## Au3SnBi2 in I4/mmm
GGA-PBEsol results
near-Fermi-level density of states (DOS, window half-width ≈ 0.2 eV): 0.463 states/eV per atom
C11: 107.8 GPa
C12: 100.5 GPa
C13: 41.27 GPa
C33: 162.3 GPa
C44: -1.25 GPa

## CsKPdI3Cl in Pm
SevenNet-l3i5 (machine-learned potential) results
polycrystalline shear modulus in the Voigt-Reuss-Hill approximation: 3.76 GPa
Young's modulus (Voigt–Reuss–Hill average): 9.58 GPa
ω_max(Γ) of the simulation cell: 245.1 cm-1
alloy formation enthalpy from the Pmmm parent compounds CsKPdCl4 and CsKPdI4: -2.309 meV atom⁻¹
ν_VRH: 0.275
isotropic aggregate VP: 1.822 km/s

## HfZn2Si in P4/mmm
r2SCAN meta-GGA results
volume: 15.4 Å^3/atom

## NbVF6 in I4/mmm
HSE06 hybrid DFT results
compression modulus: 79 GPa

## Cu3PTe4 in P-43m
rSCAN results
heat of formation: -0.03 eV per atom

## Pt3Ag2Cu in P-3m1
r2SCAN meta-GGA results
near-Fermi-level density of states (DOS, window half-width ≈ 0.2 eV): 0.383 states/eV per atom
isotropically averaged Drude plasma energy: 7.024 eV
basal-plane Drude plasma energy ħω_p: 7.785 eV
Drude plasma energy ħω_p along the c axis: 5.176 eV
orientation-averaged ρλ product: 8.705 10⁻¹⁶ Ω m²
ρ0λ within the basal plane: 7.133 10⁻¹⁶ Ω m²

## Ga3PBi2 in P3m1
DFT-LDA results
near-Fermi-level density of states (DOS, window half-width ≈ 0.2 eV): 0.130 states/eV per atom

## MgHgGe2As3P in P1
GGA-PBEsol results
Debye characteristic temperature from elastic data: 262.3 K

## SrRuFeB2 in I-4m2
r2SCAN meta-GGA results
near-Fermi-level density of states (DOS, window half-width ≈ 0.2 eV): 0.225 states/eV per atom
spin polarization around the Fermi energy: -60.12 %
maximum local spin moment: 1.944 Bohr magnetons

## MgZrZn in P4/nmm
AM05 results
near-Fermi-level density of states (DOS, window half-width ≈ 0.4 eV): 0.588 states/eV per atom

## Nb2Ru3Co in R-3m
r²SCAN-L results
near-Fermi-level density of states (DOS, window half-width ≈ 0.2 eV): 1.234 states/eV per atom

## Ba2SrPd6Sn3 in C2/m
GGA-PBEsol results
heat of formation: -0.69 eV per atom

## DyIrSi3 in I4mm, +1% uniaxial strain along [100]
GGA-PBEsol results
magnetic moment per atom: 0.92 μB/atom

## BaAs2 in C2/c
GGA-PBEsol results
mean distance between the As site and its first-shell neighbors: 2.586 Å

## Ti2Co in I4/mmm
PET-OMat-S (machine-learned potential) results
remark: without LO-TO splitting
top zone-centre optical mode: 330 cm-1

## Pb4CdSTe4 in R-3m, +3% uniaxial strain along [1-100]
r2SCAN meta-GGA results
remark: without LO-TO splitting
top zone-centre optical mode: 188 cm-1

## Rb2SeO2F4 in I4/mmm
HSE06 hybrid DFT results
calculated Eg^dir: 5.380 eV
polycrystalline shear modulus in the Voigt-Reuss-Hill approximation: 7.63 GPa
Young's modulus (Voigt–Reuss–Hill average): 19.98 GPa
ν_VRH: 0.309
isotropic aggregate VP: 2.765 km/s
transverse wave speed cT in a polycrystalline solid: 1.453 km/s

## MgCd3SeTe3 in R3m
PET-OMat-S (machine-learned potential) results
volume: 34.0 Å^3/atom

## AgSr2LaSe4 in P2/m, on the lattice of NaSr2LaSe4
GGA-PBEsol results
remark: without LO-TO splitting
top zone-centre optical mode: 169 cm-1

## CaInGe in P3m1
r2SCAN meta-GGA results
heat of formation: -0.48 eV per atom

## Zr3Se2 in I4/mmm
BEEF-vdW results
near-Fermi-level density of states (DOS, window half-width ≈ 0.2 eV): 0.387 states/eV per atom
polycrystalline shear modulus in the Voigt-Reuss-Hill approximation: 38.12 GPa
Young's modulus (Voigt–Reuss–Hill average): 91.49 GPa
C11: 165.0 GPa
C12: 88.40 GPa
C13: 18.13 GPa

## GeSe in Pmn21
DFT-LDA results
remark: doubtful; without LO-TO splitting
top zone-centre optical mode: 144 cm-1
expt.: GeSe (gamma, hexagonal layered, P63mc): highest zone-centre phonon 269 cm⁻¹ (Raman spectroscopy)

## Mn4Pd in I4/mmm
PBEsol+SOC results
remark: not the ground state
magnetic moment per atom: 0.47 μB/atom

## LaZn3Ga in I4mm
r2SCAN meta-GGA results
ρph(300 K) in the ab plane: 16.82 μΩ cm
phonon contribution to the c-axis resistivity at 300 K: 16.94 μΩ cm
electron-phonon coupling constant λ: 0.398
electronic mean free path at T = 300 K: 8.860 nm

## Ag2HgZrTe4 in I-42m
PET-OMat-S (machine-learned potential) results
lowest ω_opt(Γ) (< 0 if imaginary): 24.78 cm-1

## CaSiN2 in I-42d
DD-RSH-CAM results
calculated Eg^dir: 6.402 eV
expt.: CaSiN2 (orthorhombic, Pbca): optical gap 4.16 eV (powder, diffuse reflection spectrum)

## B19 MoPt, +3.6% shear strain between [010] and [001]
HISS results
calculated band gap: 0.00 eV

## Ta2NbC2 in C2/c
PET-OMat-S (machine-learned potential) results
volume: 13.2 Å^3/atom

## Rb4RuO4 in C2/m
DFT-LDA results
maximum local spin moment: 1.229 Bohr magnetons

## Ba2AgAs in R3m, on the lattice of Ba2AgP
SOGGA11-X results
calculated band gap: 2.32 eV

## ErCoAg in Imma, on the lattice of ErCoZn
r²SCAN+SOC results
calculated band gap: 0.00 eV

## Ga2In3As3Sb2 in Imm2
GGA-PBEsol results
Debye characteristic temperature from elastic data: 236.1 K